Simulation summary

Mo3Se3S in R-3 / derived from a Pourbaix diagram (r2SCAN+rVV10, with tabulated energies of ions and oxides) / highest energy above the Pourbaix hull per Mo atom at pH 0 for potentials from −0.2 to 0.2 V: 0.69 eV
TlMo3S3 in P6_3/m / derived from a Pourbaix diagram (r2SCAN, with tabulated energies of ions and oxides) / highest energy above the Pourbaix hull per Mo atom at pH 0 for potentials from −0.2 to 0.2 V: 0.96 eV
PbMo3Se3 in P6_3/m / derived from a Pourbaix diagram (r2SCAN, with tabulated energies of ions and oxides) / highest energy above the Pourbaix hull per Mo atom at pH 0 for potentials from −0.2 to 0.2 V: 1.26 eV
TlMo3Se3 in P6_3/m / derived from a Pourbaix diagram (r2SCAN, with tabulated energies of ions and oxides) / highest energy above the Pourbaix hull per Mo atom at pH 0 for potentials from −0.2 to 0.2 V: 0.83 eV
NaMo3Se3 in P6_3/m / derived from a Pourbaix diagram (r2SCAN, with tabulated energies of ions and oxides) / highest energy above the Pourbaix hull per Mo atom at pH 0 for potentials from −0.2 to 0.2 V: 1.19 eV
PbMo6S8 in R-3 / derived from a Pourbaix diagram (r2SCAN, with tabulated energies of ions and oxides) / highest energy above the Pourbaix hull per Mo atom at pH 0 for potentials from −0.2 to 0.2 V: 0.65 eV